Simulation summary

When silicon dioxide (Ima2) (-1% biaxial strain in the (001) plane) is calculated with WC (remark: doubtful), the directional harmonic mean hole mass ⟨1/m_h*⟩⁻¹ is 3.617 m_0.
Measurements on Sn (Fd-3m) find a volume of 34.19 Å³/atom (diffraction). We ran LDA on alpha-elemental tin (Fd-3m) and found that its V/N is 33.6 Å^3/atom.